Calculated properties

## VNi2Si3 (space group R3m), neutral Si-on-Ni antisite (next to 5 Si and 3 V), 24-atom cell
DFT (PBEsol) results
density of states within about 0.4 eV of the Fermi level: 0.569 states/eV per atom

## La2AgSn2(1 0 0) slab (space group P4/mbm, No. 127), 11.4 Å film
DFT (r2SCAN) results
mean distance to the nearest neighbour: 3.068 Å
distance between the film's outermost nuclei: 10.68 Å
shortest distance between two atoms: 2.874 Å

## In2GaAl3P6 (space group Pm, No. 6), Si incorporated on the In sublattice (site 2 of 2), 1 in 4
rev-vdW-DF2 results
theoretical widest gap near the Fermi level: 1.087 eV
theoretical gap between filled and empty levels: 0.000 eV

## Nb2Sn (space group I4/mmm), (001) surface, 4.5 Å film
r2SCAN+SOC results
surface energy: 2.73 J/m²

## LiFeAl2O6 (space group C2/m), (010) surface, 16.8 Å film
hybrid DFT (HSE06) results
remark: not the ground state
mean distance to the nearest neighbour: 1.855 Å
distance between the film's outermost nuclei: 15.30 Å
shortest distance between two atoms: 1.757 Å

## ZrSnTe4 (space group P2/m, No. 10)
rVV10 results
energy of formation: -0.43 eV per atom

## ordered In0.5Ga0.5Se (space group Imm2, No. 44)
rev-vdW-DF2 results
volume: 27.4 Å³ per atom

## Ti6NiAg3Al2 (space group I4mm, No. 107)
HSEsol results
remark: doubtful: it includes the strain energy of another functional's geometry
energy of mixing from Ti3Ni2Al and Ti3Ag2Al in the P4/mmm structure: 87.46 meV/atom

## BeCu2SnS4 (space group C2, No. 5)
DFT (r2SCAN) results
mean electron mass: 0.21 electron masses

## Ti3Rh2Pt2 (space group C2/m, No. 12), Al incorporated on the Pt sublattice, 1 in 8
HISS results
density of states within about 0.4 eV of the Fermi level: 0.423 states/eV per atom

## WPt5Zn4 (space group P4/mmm), (110) surface, 3.9 Å film
DFT (r2SCAN) results
work function: 4.88 eV

## FeCoHfSi2 (space group I-4m2), (100) surface, 5.6 Å film
DFT (r2SCAN) results
density of states within about 0.2 eV of the Fermi level: 0.639 states/eV per atom

## HfTiSe2Te2 (space group Cm, No. 8)
r2SCAN-L results
density of states within about 0.2 eV of the Fermi level: 0.235 states/eV per atom

## HfZr2TaN4 (space group P3m1, No. 156)
optB88-vdW results
density of states within about 0.4 eV of the Fermi level: 0.337 states/eV per atom

## La2Ni2AsP (space group P-6m2, No. 187)
vdW-DF-C09 results
density of states within about 0.2 eV of the Fermi level: 0.495 states/eV per atom

## ordered InSe0.5S0.5 (space group P3m1, No. 156), Br incorporated on the Se sublattice (site 2 of 3), 1 in 9
SCAN+rVV10 results
remark: doubtful: it includes the strain energy of another functional's geometry
substitution energy: 0.88 eV

## ScIn2N3 (space group Cc, No. 9), Mg incorporated on the In sublattice (site 2 of 2), 1 in 12
DFT (r2SCAN) results
lattice constant a: 10.62 Å
lattice constant b: 6.142 Å
lattice constant c: 6.553 Å
mean distance from the doped site to its 4 nearest neighbours: 2.116 Å
change in volume per atom: -0.902 %

## Ti2Nb8Ge3Si3 (space group P1), neutral Ge-on-Nb antisite (site 2 of 4), 32-atom cell, from the pure elements
DFT (r2SCAN) results
defect formation energy: 2.12 eV

## CaLa2Pt2PdSn3 (space group Amm2), (110) surface, 7.9 Å film
DFT (PBEsol) results
theoretical band gap: 0.00 eV

## BaLaAu2Zn2 (space group P-3m1, No. 164), Al incorporated on the Zn sublattice, 1 in 8
DFT (PBEsol) results
density of states within about 0.4 eV of the Fermi level: 0.701 states/eV per atom

## Y3PdCu2 (space group P4/mmm), (101) surface, 9.8 Å film
SCAN+rVV10 results
work function: 3.58 eV

## ScIn4N5 (space group Cm), neutral N vacancy (site 2 of 5), 30-atom cell
hybrid DFT (HSE06) results
theoretical widest gap near the Fermi level: 1.309 eV
theoretical gap between filled and empty levels: 0.226 eV
net spin moment of the cell: 1 μB
largest spin moment on one atom: 0.077 μB

## La8As3P3N (space group R-3m, No. 166)
DFT (PBEsol) results
density of states within about 0.4 eV of the Fermi level: 0.570 states/eV per atom

## La6BiSe5 (space group C2/m, No. 12)
HSE12s results
density of states within about 0.4 eV of the Fermi level: 0.440 states/eV per atom

## FeCo4Sb4 (space group I4/m)
DFT (PBEsol) results
density: 8.610 g/cm³
mean distance to the nearest neighbour: 2.499 Å
lattice constant a: 9.258 Å
lattice constant c: 3.504 Å
mean distance from Fe to its 9 nearest neighbours: 2.525 Å
mean distance from Co to its 9 nearest neighbours: 2.547 Å

## Ca3ZnAl3Ge2 (space group P-62m, No. 189)
DFT (r2SCAN) results
density of states within about 0.4 eV of the Fermi level: 0.293 states/eV per atom

## Ga7AlSe5S3 (space group P3m1, No. 156), neutral Se vacancy defect (site 1 of 5), 48-atom cell, from the pure elements
HSE06+D3(BJ) results
remark: doubtful: it includes the strain energy of another functional's geometry
defect formation energy: 3.77 eV

## V11Co (space group Immm, No. 71)
PET-OMat-S (machine-learned potential) results
lowest optical phonon at the zone centre (negative if imaginary): 138.3 cm⁻¹

## YZr5In6(0 0 1) slab (space group Immm, No. 71), 13.4 Å film
DFT (r2SCAN) results
work function: 3.96 eV

## ordered MoSe1.5Te0.5 (space group C2/m, No. 12)
OFR2 results
theoretical smallest direct gap: 1.201 eV
experiment: MoSe1.5Te0.5 (alloy, P63/mmc): optical gap 1.42 eV (1 layer, photoluminescence peak)

## Ti2V2GaS8 (space group Imm2), Zr substituting for Ti, 1 in 4
hybrid DFT (HSE06) results
density of states within about 0.4 eV of the Fermi level: 0.029 states/eV per atom
spin polarisation near the Fermi level: 87.50 %

## KLa2TaO6 (space group R3, No. 146), neutral O vacancy defect (4-fold site), 30-atom cell, from the pure elements
r2SCAN+D3(BJ) results
defect formation energy: 6.59 eV